Computed values

At the r²SCAN level, Sr substituting for Na in NaTl2MnCl6 (space group I4/m) (1 in 5) shows a cell parameter a of 7.002 Å, a length of lattice vector c of 10.79 Å, an average bond length at the dopant site (6 nearest neighbors) of 2.820 Å and a relative change in volume per atom of 2.548 %. According to r²SCAN, monoclinic Sr₅Ga₉ (space group C2/m) has a cell parameter a of 10.01 Å, a unit-cell parameter b of 5.781 Å and a length of lattice vector c of 12.01 Å. At the r²SCAN level, orthorhombic HfTa₅W₆ (space group Immm) shows a cell parameter a of 4.583 Å, a unit-cell parameter b of 6.480 Å, a length of lattice vector c of 13.75 Å, a ρ_calc of 17.78 g/cm^3, an average nearest-neighbour interatomic distance of 2.788 Å and a shortest interatomic distance of 2.783 Å. At the r2SCAN+D3(BJ) level, bismuth on the tin site in monoclinic HfSnPt₂S₈ (space group Cm) (1 in 4) shows a cell parameter a of 23.41 Å, a unit-cell parameter b of 3.604 Å, a length of lattice vector c of 6.126 Å, an average bond length at the dopant site (6 nearest neighbors) of 2.669 Å and a relative change in volume per atom of 0.632 %. At the r²SCAN level, germanium on the antimony site in orthorhombic La₂CuSbS₅ (space group Ima2) (1 in 4) shows a cell parameter a of 13.28 Å, a unit-cell parameter b of 7.582 Å, a length of lattice vector c of 7.699 Å, an average bond length at the dopant site (4 nearest neighbors) of 2.568 Å and a relative change in volume per atom of -0.576 %. At the r²SCAN level, tetragonal Ti₂Ni (space group I4/mcm) shows a cell parameter a of 5.998 Å, a length of lattice vector c of 4.902 Å, a ρ_calc of 5.817 g/cm^3, an average nearest-neighbour interatomic distance of 2.526 Å and a shortest interatomic distance of 2.451 Å. At the r²SCAN level, nitrogen on the oxygen site (2-fold site) in orthorhombic CdSO₄ (space group Cmcm) (1 in 24) shows a cell parameter a of 5.356 Å, a unit-cell parameter b of 8.218 Å, a length of lattice vector c of 7.205 Å, an avg. dopant–NN distance of 1.563 Å and a relative change in volume per atom of 0.496 %. At the r²SCAN level, calcite-type FeBO₃ (space group R3̄c) shows a cell parameter a of 4.624 Å and a length of lattice vector c of 14.45 Å. Experiment gives it a = 4.626, c = 14.493 Å (rhombohedral calcite structure, single crystal). According to r²SCAN, hexagonal Ca₂PtGe₃ (space group P6/mmm) has a cell parameter a of 8.456 Å and a length of lattice vector c of 4.225 Å. Experiment gives Ca2PtGe3 (P6/mmm) a = 8.45, c = 4.23 Å. According to r²SCAN, hexagonal Zr₂RuGa₃ (space group P6₃/mmc) has a cell parameter a of 5.243 Å, a length of lattice vector c of 8.408 Å, a ρ_calc of 8.175 g/cm^3, an average nearest-neighbour interatomic distance of 2.723 Å and a shortest interatomic distance of 2.598 Å. According to r²SCAN, tetragonal ZrPd₁₂Bi₃ (space group P4/mmm) has a cell parameter a of 4.068 Å and a length of lattice vector c of 16.38 Å. According to r²SCAN, ScNi2Ag (space group P4/mmm) has a cell parameter a of 3.972 Å and a length of lattice vector c of 3.577 Å. At the PBEsol level, iridium on the ruthenium site (next to 3 Sb and 6 U) in hexagonal URuSb (space group P6̄2m) (1 in 9) shows a cell parameter a of 7.274 Å, a length of lattice vector c of 3.942 Å, an average bond length at the dopant site (9 nearest neighbors) of 2.895 Å and a relative change in volume per atom of 0.344 %. According to r²SCAN, strontium on the calcium site in CaO (1 in 27) has a cell parameter a of 4.810 Å, an average bond length at the dopant site (6 nearest neighbors) of 2.476 Å and a relative change in volume per atom of 0.934 %. According to r²SCAN, tungsten on the vanadium site (site 2 of 4) in trigonal Nb₃V₈Al (space group P3m1) (1 in 24) has a cell parameter a of 5.024 Å, a length of lattice vector c of 8.195 Å, an average bond length at the dopant site (6 nearest neighbors) of 2.559 Å and a relative change in volume per atom of 0.578 %. According to r²SCAN, YIr3 (space group C2/m) has a cell parameter a of 9.180 Å, a unit-cell parameter b of 5.252 Å, a length of lattice vector c of 9.192 Å, a ρ_calc of 15.76 g/cm^3, an average nearest-neighbour interatomic distance of 2.712 Å and an angle between the a and c axes of the conventional cell of 108.3 °. At the r²SCAN level, orthorhombic VHf₃NbC₅ (space group Imm2) shows a cell parameter a of 3.201 Å, a unit-cell parameter b of 4.526 Å, a length of lattice vector c of 15.94 Å, a ρ_calc of 10.63 g/cm^3, an average nearest-neighbour interatomic distance of 2.237 Å and a shortest interatomic distance of 2.190 Å. According to r²SCAN, orthorhombic InCu₃O₂ (space group Cmce) has a cell parameter a of 5.898 Å, a unit-cell parameter b of 7.305 Å, a length of lattice vector c of 8.830 Å, a ρ_calc of 5.892 g/cm^3, an average nearest-neighbour interatomic distance of 1.938 Å and a shortest interatomic distance of 1.825 Å. At the PBEsol level, cubic Sn₃Sb₄ (space group P4̄3m) shows a cell parameter a of 6.165 Å. According to r²SCAN, Co substituting for Fe (3-fold site) in Fe5B2Si (space group I4/mcm) (1 in 20) has a cell parameter a of 5.537 Å, a length of lattice vector c of 10.26 Å, an average bond length at the dopant site (3 nearest neighbors) of 2.135 Å and a relative change in volume per atom of -0.226 %. According to r2SCAN+D3(BJ), monoclinic TiAl₂Br₈ (space group C2/c) has a cell parameter a of 18.17 Å, a unit-cell parameter b of 7.940 Å and a length of lattice vector c of 12.45 Å. According to r²SCAN, titanium on the tantalum site (14-fold site) in trigonal Ta₃W₂Mo₄ (space group P3̄m1) (1 in 12) has a cell parameter a of 4.512 Å, a length of lattice vector c of 8.311 Å, an average bond length at the dopant site (14 nearest neighbors) of 2.950 Å and a relative change in volume per atom of -0.352 %. According to r²SCAN, orthorhombic Na₂PtTe₂ (space group Cmc2₁) has a cell parameter a of 3.939 Å, a unit-cell parameter b of 11.50 Å, a length of lattice vector c of 12.13 Å, a ρ_calc of 5.998 g/cm^3, an average nearest-neighbour interatomic distance of 2.840 Å and a shortest interatomic distance of 2.649 Å. At the r²SCAN level, sulfur on the phosphorus site (site 1 of 8) in rhombohedral ordered In₀.₃₇₅Al₀.₆₂₅P (space group R3m) (1 in 24) shows a cell parameter a of 3.980 Å, a length of lattice vector c of 78.24 Å, an average bond length at the dopant site (4 nearest neighbors) of 2.538 Å and a relative change in volume per atom of -0.123 %.